Simulation summary

## Eu₃Ru₂Ge₃ in Cmcm
PBE+U results
net magnetization: 2.68 μB per atom

## TiSiC₂ in R3m, ε_biax = +2% in the (0001) plane
DFT (r2SCAN) results
minimum optical phonon frequency ω_min at the Γ point (imaginary modes negative): 189.7 cm-1
direction-averaged optical dielectric constant: 11.47
static refractive index n(0) averaged over directions: 3.387

## Ag in Fm-3m
DFT (PBEsol) results
bulk elastic modulus: 113 GPa
measured: bulk modulus 103 GPa (fcc, isothermal)

## lanthanum hexaboride in Pm-3m, [001] axis strained uniaxially by +0.75%
PBEsol+D3(BJ) results
V/N: 9.9 Å³/atom
measured: unstrained LaB6 (Pm-3m): volume 10.26 Å³/atom (diffraction)

## cubic BaSnO3 in Pm-3m, +0.75% uniaxial strain along [110]
LAK results
calculated bandgap energy: 1.92 eV
measured: unstrained BaSnO3 (perovskite, Pm-3m): band gap 3.1 eV

## SnTiMoTe₆ in Cm, (001) in-plane biaxial strain of +1%, no out-of-plane cell relaxation
rev-vdW-DF2 results
average nearest-neighbour interatomic distance: 2.784 Å
minimum first-shell distance around Sn: 2.961 Å
first-shell Sn bond distance (max.): 3.055 Å

## Li2CdSnS4 in Pmn21, +3.6% biaxial strain in the (001) plane, other dimensions held
DFT (PBEsol) results
conduction-band effective mass: 0.25 m0

## YTaO4 in Imm2
hybrid DFT (HSE06) results
calculated bandgap energy: 5.95 eV
measured: YTaO4 (phase not stated): optical gap 5.1 eV (absorbance spectrum)